{"formula": "KNO3", "sg": "R3m", "measured": "volume 15.53 Å³/atom (298 K, diffraction)", "xc": "DFT-HSE06", "volume [Å³/atom]": 16.1}
{"formula": "In4SnS4", "sg": "Pa-3, #205", "xc": "r²SCAN+rVV10", "volume [Å³/atom]": 26.6}
{"formula": "Ge2Te3I4", "sg": "P-3m1, #164", "xc": "r²SCAN+D4", "volume [Å³/atom]": 35.8}
{"formula": "GaSi2P", "sg": "Pmn2_1, #31", "xc": "DFT-r2SCAN", "volume [Å³/atom]": 20.2}
{"formula": "Pr2Pt8B", "sg": "P-6m2, #187", "xc": "r²SCAN+rVV10", "volume [Å³/atom]": 17.3}
{"formula": "Ba2ZnBr2Cl4", "sg": "I4/mmm", "xc": "r²SCAN+rVV10", "volume [Å³/atom]": 27.0}
{"formula": "Ca2BeSi2O7", "sg": "P-421m", "measured": "volume 11.50 Å³/atom (diffraction)", "xc": "DFT-r2SCAN", "volume [Å³/atom]": 11.4}
{"formula": "Rb2SnCl4", "sg": "C2/m, #12", "xc": "r²SCAN+rVV10", "volume [Å³/atom]": 30.6}
{"formula": "MgSnO3", "sg": "R3m, #160", "xc": "DFT-r2SCAN", "volume [Å³/atom]": 11.7}
{"formula": "Sr2Hg2PbBi", "sg": "P3m1, #156", "xc": "DFT-HSE06", "volume [Å³/atom]": 32.5}
{"formula": "Pb4Er4HgS11", "sg": "C2/m, #12", "xc": "DFT-PBEsol", "volume [Å³/atom]": 23.9}
{"formula": "K2Bi7", "sg": "P-3m1, #164", "xc": "DFT-r2SCAN", "volume [Å³/atom]": 36.5}
{"formula": "CrSi2", "sg": "I4/mmm", "measured": "CrSi2 (P6422): volume 12.02 Å³/atom (diffraction)", "xc": "DFT-PBEsol", "volume [Å³/atom]": 11.6}
{"formula": "Au4Hg2Tl", "sg": "R-3m, #166", "xc": "DFT-r2SCAN", "volume [Å³/atom]": 22.3}
{"formula": "AlTiN2", "sg": "R-3m, #166", "xc": "DFT-r2SCAN", "volume [Å³/atom]": 8.9}
{"formula": "TlPd2Se3", "sg": "P-3m1, #164", "xc": "r²SCAN+rVV10", "volume [Å³/atom]": 22.5}
{"formula": "MgZnGe", "sg": "P4/nmm, #129", "xc": "r²SCAN+rVV10", "volume [Å³/atom]": 17.8}
{"formula": "ThPaPt2", "sg": "P2_1/c, #14", "xc": "DFT-r2SCAN", "volume [Å³/atom]": 23.5}
{"formula": "Sr2Au3Hg", "sg": "P-6m2, #187", "xc": "DFT-r2SCAN", "volume [Å³/atom]": 26.3}
{"formula": "Tl4SnO4", "sg": "I4_1/a, #88", "xc": "DFT-r2SCAN", "volume [Å³/atom]": 25.2}
{"formula": "Li3MoO4", "sg": "P-1", "xc": "DFT-r2SCAN", "volume [Å³/atom]": 9.0}
{"formula": "Zr3Te4", "sg": "P2/m, #10", "xc": "r²SCAN+D4", "volume [Å³/atom]": 27.7}
{"formula": "Ba2Sr2SnTe5", "sg": "Imm2, #44", "xc": "r²SCAN+rVV10", "volume [Å³/atom]": 39.0}
{"formula": "NbTeCl3", "sg": "C2", "xc": "r²SCAN+rVV10", "volume [Å³/atom]": 29.6}